Task: estimate the PET-OMAD-S (machine-learned potential) result for Cd₂Zn₂SSe₃ [R3m, #160] (remark: without LO-TO splitting).
Answer: highest phonon wavenumber at q = 0 (without LO–TO splitting) 285 cm-1

Q: What does GGA-PBEsol give for Ba6SiGeO2 [P4/mmm] (remark: without LO-TO splitting)?
A: The highest phonon wavenumber at q = 0 (without LO–TO splitting) is 315 cm-1.

Q: What does MS-PBEl give for Ti₆C₃S₂ [C2/m, #12] (+2% (100) biaxial strain)?
A: The DOS near E_F (about ±0.4 eV) is 0.500 states/eV per atom.

Task: estimate the r²SCAN result for Sr2Bi2O2Se3 [C2/m] (+3% biaxial strain in the (001) plane).
Answer: E(ε) − E(0) 11.37 meV atom⁻¹ and average in-plane normal stress (+ tensile, − compressive) 2.350 GPa

Task: estimate the r2SCAN-L result for B8 aluminium arsenide.
Answer: volume per atom 18.1 Å^3/atom
In the lab, AlAs (F-43m) shows a volume of 22.67 Å³/atom (diffraction).

Task: estimate the PBE0-1/3 result for the yttrium copper silver selenide Y₂CuAgSe₄ [Pm, #6].
Answer: calculated E_g^dir 3.673 eV

Task: estimate the r²SCAN result for VP (vanadium monophosphide) [I4₁md, #109].
Answer: volume per atom 13.2 Å^3/atom
Measurements on VP (P63/mmc) find a volume of 13.62 Å³/atom (diffraction).

Task: estimate the BEEF-vdW result for Be₃Zn₃S₄Te₂ [P3m1, #156].
Answer: calculated E_g^dir 1.379 eV

Task: estimate the PET-OMat-S (machine-learned potential) result for AgInGa₅ intermetallic [P4/mmm, #123] (remark: doubtful: it relaxed to a cell whose proportions differ from the given one's by over 8%).
Answer: bulk modulus K 40 GPa

Q: What does LDA give for TaSSe [R3m, #160]?
A: The calculated band gap is 0.00 eV.
In experiments on TaSSe (phase not stated), the band gap is 0 eV (a metal, no gap).

Q: What does HSE06 give for Pt2Te2Se3S5 [P1]?
A: The calculated band gap is 0.66 eV.

Q: What does rev-vdW-DF2 give for W2Mo2SSe7 [P3m1] (+1.5% biaxial strain in the (0001) plane, other dimensions held)?
A: The calculated band gap is 0.37 eV.

Task: estimate the r²SCAN result for Au₂InBi intermetallic [P4/mmm, #123] (ε_[100] = -1.5%, uniaxial).
Answer: unit-cell edge length c 5.805 Å, crystal density 12.19 g/cm^3, avg. NN distance r_NN 2.902 Å, shortest Au–neighbor distance in the first coordination shell 2.902 Å, maximum distance from Au to its first-shell neighbors 2.903 Å and mean transverse strain ε_trans 0.734 %

Task: estimate the GGA-PBEsol result for Co₄Pd₃Ni₃ intermetallic [P3m1, #156] (ε_[112̄0] = +2%, uniaxial).
Answer: DOS near E_F (about ±0.2 eV) 1.157 states/eV per atom, spin polarisation in the vicinity of the Fermi level -68.49 %, largest atomic spin magnetic moment 1.891 Bohr magnetons, E(ε) − E(0) 3.474 meV atom⁻¹ and applied uniaxial stress (σ > 0 for tension) 4.392 GPa

Q: What does GW (G0W0 from HSE06) give for C6Br4O6Ru2 [C2/m] (at 8 GPa)?
A: The calculated band gap is 4.59 eV.

Q: What does GGA-PBEsol give for Sc₃CoAg₂ intermetallic [Cmmm, #65] (-1.2% (001) biaxial strain)?
A: The volume per atom is 17.6 Å^3/atom.

Q: What does GW (G0W0 from PBE) give for B2 IrAl [Pm3̄m, #221] (-0.75% (111) biaxial strain)?
A: The calculated band gap is 0.00 eV.

Q: What does HSEsol give for the vanadium ruthenium cobalt silicide VRuCoSi₃ [Pmm2, #25]?
A: The DOS near E_F (about ±0.2 eV) is 0.285 states/eV per atom.

Task: estimate the rSCAN result for the titanium vanadium aluminum nitride Ti₃VAl₂N₂ [P6̄m2, #187] (remark: doubtful: it includes the strain energy of another functional's geometry).
Answer: ΔH_f -1.21 eV atom⁻¹

Task: estimate the r²SCAN result for Mn₄C₃O [R3̄m, #166].
Answer: magnetic moment per atom 1.52 μB per atom

Task: estimate the GGA-PBEsol result for cubic lanthanum gallium oxide.
Answer: ΔH_f -2.73 eV atom⁻¹

Q: What does MACE-MPA-0 (machine-learned potential) give for Sc₄PdNi₃ intermetallic [R3̄m, #166] (-2% (0001) biaxial strain)?
A: The E(ε) − E(0) is 6.651 meV atom⁻¹ and the average in-plane normal stress (+ tensile, − compressive) is -3.258 GPa.

Task: estimate the GGA-PBEsol result for In7P5As2 [I-4m2] (+1.5% biaxial strain in the (100) plane) (remark: doubtful: the gap is so narrow that the bands may be crossed or inverted).
Answer: calculated band gap 0.04 eV

Q: What does r²SCAN give for SrTiIrAl intermetallic [F4̄3m, #216]?
A: The volume per atom is 18.2 Å^3/atom.